Simulation summary

| Compound | Symmetry | System | experiment | Theory | Calculated bandgap [eV] |
|---|---|---|---|---|---|
| MgCdO2 | R-3m | - | - | HSE06 | 2.9 |
| Y3Au4Zn2 | Amm2 | - | - | r²SCAN+rVV10 | 0.0 |
| ordered In0.5Al0.5N | Pna21 | start: r²SCAN | In0.5Al0.5N (alloy, wurtzite, P63mc): optical gap = 2.56 eV (film, sputtered on sapphire, degenerate n-type 10^20-10^21 cm-3, Burstein-Moss shifted) | GW (G0W0 from r²SCAN) | 3.1 |
| Zn2OTe | I-42d | - | - | HSE06 | 1.0 |
| ScAlSi | P-62m | - | - | r2SCAN | 0.0 |
| Ba2Zn3As2O2 | I4/mmm | - | - | r2SCAN | 0.7 |
| TiWCu | P4/nmm | - | - | LDA | 0.0 |
| Mg2GeSiN4 | Pmn21 | - | - | HSE06 | 4.0 |
| ZnInGaO4 | R3m | - | ZnInGaO4 (R-3m): band gap = 3.27 eV (powder, optical gap) | HSE06 | 3.0 |
| Ba3TaAs3O | Pnma | - | - | HSE06 | 1.6 |
| Ga8O5(BO4)(BO3)3 | Cm | - | Ga8O5(BO4)(BO3)3 (C2/m): band gap = 4.46 eV (powder, sol-gel synthesis) | TASK | 4.9 |
| Sc3GeN2 | P-3m1 | - | - | HSE06 | 0.0 |
| SnV2O7 | Pa-3 | - | - | HSE06 | 4.4 |
| YCuSn2 | Cmcm | - | - | r2SCAN | 0.0 |
| Hg2CdTe2S | I-4m2 | - | - | HSE06 | 0.5 |
| CuCdAlTe3 | Cm | - | - | DD-RSH-CAM with spin-orbit coupling | 1.7 |
| BaTe2 | I4/mcm | - | - | HSE06 | 1.1 |
| Bi3SbTe6 | R-3m | - | - | r²SCAN+rVV10 | 0.6 |
| MnPdO4 | I41md | - | - | HSE06 | 1.4 |
| HfGeTe3 | Pnma | - | - | HSE06 | 0.6 |
| InTa3O9 | P21/m | - | - | DD-r²SCANH with spin-orbit coupling | 5.1 |
| YGG (Y3Ga5O12) | - | - | band gap = 6.6 eV (garnet, 298 K) | G0W0 with spin-orbit coupling | 6.0 |
| HgGa4As4Se | R3m | - | - | HSE06 | 0.9 |
| BaCd2O3 | Imm2 | - | - | r²SCANh | 1.6 |
| Ca3UO6 | R-3 | - | - | DD-RSH-CAM with spin-orbit coupling | 6.0 |
| ZrSi2O6 | C2/c | - | - | r²SCANh | 6.6 |
| K2MgTe2 | Ibam | - | - | HSE06 | 3.2 |
| ordered MgTe0.5S0.5 | R3m | - | - | HSE06 | 2.4 |
| ordered BeTe0.6Se0.4 | C2 | - | - | HSE06 | 2.8 |
| cubic perovskite SrGeO3 | - | - | band gap = 2.7 eV (cubic perovskite) | HSE06 | 2.0 |
| Ca6TiO8 | Fm-3m | - | - | r²SCANh | 4.9 |
| Sr2Sc2(B2O5)(BO3)2 | P-1 | - | - | HSE06 | 6.5 |